DFT results

1. Ag2MgC2O6 (space group R-3), fixed Na2MgC2O6 cell: PBEsol conduction-band effective mass 0.58 mₑ
2. CO2 (space group R-3c): rVV10 V/N 14.0 Å³ per atom [experimental value: CO2 (Pa-3): volume = 14.82 Å³/atom (150 K, diffraction)]
3. TiW2TaSi4 (space group Pmm2): r²SCAN ΔHf -0.18 eV/atom
4. Ba2RuFeO6 (space group P4/mmm), P4/mmm ordering, 67% unlike pairs: r²SCAN total magnetic moment per atom 0.77 μB/atom